Calculated properties

α-NiS, external pressure of 15 GPa
functional: DFT (PBEsol)
room-temperature resistivity: 33.5 μΩ cm

YB$_6$ (Pm$\bar{3}$m, No. 221), external pressure of 5 GPa
functional: DFT (r2SCAN)
remark: doubtful
room-temperature resistivity: 38.4 μΩ cm
observed: YB6 (CaB6 type, Pm-3m) at ambient pressure: resistivity 41 μΩ cm

CuAl2 (P-3m1), on the lattice of NiAl2
functional: DFT (r2SCAN)
room-temperature resistivity: 4.0 μΩ cm
observed: unstrained CuAl2 (body-centered tetragonal, I4/mcm): resistivity 8 μΩ cm

AlB2-type ScB$_2$
functional: DFT (r2SCAN)
room-temperature resistivity: 8.8 μΩ cm
observed: resistivity 15 μΩ cm (295 K)

NbTa (Pm-3m), on the lattice of NbW
functional: DFT (PBEsol)
room-temperature resistivity: 11.2 μΩ cm
observed: unstrained Nb0.5Ta0.5 (alloy, Im-3m): resistivity 16.66 μΩ cm (300 K, drawn wire)

PdCuSnSb (P3m1, No. 156)
functional: DFT (PBEsol)
room-temperature resistivity: 10.7 μΩ cm

AlB2-type TaB$_2$, external pressure of 8 GPa
functional: DFT (r2SCAN)
room-temperature resistivity: 9.5 μΩ cm
observed: TaB2 (AlB2 type, P6/mmm) at ambient pressure: resistivity 33 μΩ cm

B2 ScCu (Pm-3m)
functional: DFT (r2SCAN)
room-temperature resistivity: 21.4 μΩ cm

rock-salt ScAs (Fm-3m), +1% biaxial strain in the (001) plane
functional: DFT (r2SCAN)
room-temperature resistivity: 19.2 μΩ cm
observed: unstrained ScAs (Fm-3m): resistivity 219 μΩ cm (powder, 300 K, four-lead)

AlB2-type NbB$_2$, +2% (11$\bar{2}$0) biaxial strain, out-of-plane dimension fixed
functional: DFT (PBEsol)
room-temperature resistivity: 10.7 μΩ cm
observed: unstrained NbB2 (AlB2 type, P6/mmm): resistivity 32 μΩ cm (298 K)

NiAs-type LaI
functional: DFT (r2SCAN)
room-temperature resistivity: 37.5 μΩ cm

WNbC$_2$ (P$\bar{6}$m2, No. 187), same cell size and shape as TaNbC$_2$
functional: DFT (PBEsol)
room-temperature resistivity: 30.3 μΩ cm

breithauptite (NiSb), external pressure of 15 GPa
functional: DFT (PBEsol)
room-temperature resistivity: 6.2 μΩ cm

Ca$_3$GeN (Pm$\bar{3}$m, No. 221)
functional: DFT (r2SCAN)
room-temperature resistivity: 64.7 μΩ cm

TiNb2N3 (P-6m2)
functional: DFT (r2SCAN)
room-temperature resistivity: 58.7 μΩ cm

fluorite-type PtGa$_2$ (Fm$\bar{3}$m, No. 225)
functional: DFT (r2SCAN)
room-temperature resistivity: 10.8 μΩ cm
observed: resistivity 19.05 μΩ cm (single crystal, 293 K, four-probe)